At the DFT-PBE level, ordered Sn0.2Si0.8C (P3m1) shows a shear sound speed (polycrystalline) of 6.003 km s⁻¹ and a Debye temperature from elastic constants of 869.3 K.
At the DFT-PBEsol level, ordered ScIn0.5Al0.5O3 (R3) (at 2 GPa) shows a cell volume per atom of 10.9 Å³/atom.
At the DFT-HSE06 level, an isolated sheet of ScAlO3 (remark: doubtful) shows an electron affinity of 5.27 eV.
At the PET-OMat-S (machine-learned potential) level, Co2PtNi9 (P4/mmm) shows a min. optical phonon freq. at Γ (imag. as negative) of 93.33 cm^-1.
At the DFT-PBEsol level, Cs2InAgCl6 double perovskite shows a cell volume per atom of 28.0 Å³/atom. In the lab, Cs2InAgCl6 (Fm-3m) shows a volume of 28.68 Å³/atom (213 K, diffraction).
At the GFN1-xTB (tight binding) level, Mo4SSe7 (Pm) (+1.5% biaxial strain in the (001) plane) (remark: doubtful: it relaxed to a cell whose proportions differ from the given one's by over 8%) shows a harmonic average of the effective mass of holes over crystal directions of 1.234 m₀, a total energy per atom referenced to zero strain of 4.366 meV/atom and an average in-plane stress (σxx + σyy)/2 (tensile > 0) of 2.266 GPa.
According to PET-MAD-S 1.6 (machine-learned potential), Sn2Ge3SiN8 (Pm) (+2% biaxial strain in the (001) plane, other dimensions held) has a total energy per atom referenced to zero strain of 11.38 meV/atom and an average in-plane stress (σxx + σyy)/2 (tensile > 0) of 6.665 GPa.
According to DFT-HSE06, Mn2AsBr (P3m1) (at 3 GPa) has a total magnetic moment per atom of 0.00 μ_B/atom.
At the DFT-r2SCAN level, LaAlPb (I41md) (in the unit cell of LaAlGe) shows a calculated E_gap of 0.00 eV.
At the PET-OMat-S (machine-learned potential) level, ZrPdSi2 (P4/mmm) shows an arithmetic mean of the Voigt and Reuss shear moduli of 26.94 GPa, a polycrystalline Young's modulus (Hill) of 75.76 GPa, an elastic stiffness c11 of 152.0 GPa, an elastic stiffness c12 of 145.6 GPa, an elastic stiffness c13 of 100.3 GPa and an elastic stiffness c33 of 217.1 GPa.
At the BLYP level, hcp Au shows a calculated E_gap of 0.00 eV. Measurements on Au (phase not stated) find a band gap of 0 eV (a metal, no gap).
At the DFT-PBE level, PdNi3Si4 (Pm) ((100) plane strained biaxially by -1%) shows a cell volume per atom of 12.9 Å³/atom.
According to PBE+U, Cu5CrF8 (R-3m) has a cell volume per atom of 14.0 Å³/atom.
At the DFT-PBE level, Ti5Nb (Pmmm) (+1.2% biaxial strain in the (010) plane) shows a longest Ti bond length in the first coordination shell of 3.102 angstrom and an ε⊥ (normal to the (010) plane) of -2.041 %.
According to DFT-PBEsol, HfSnO4 (R-3m) has a ρ of 9.274 g/cm³, an average nearest-neighbor distance ⟨dNN⟩ of 2.175 angstrom, a lattice parameter along the a axis of 3.535 angstrom, a c-axis length of 35.86 angstrom and a mean bond length between the Sn site and its 8 nearest neighbours of 2.202 angstrom.
At the r2SCAN+rVV10 level, RhCu (P-6m2) (remark: doubtful) shows a total magnetic moment per atom of 0.30 μ_B/atom.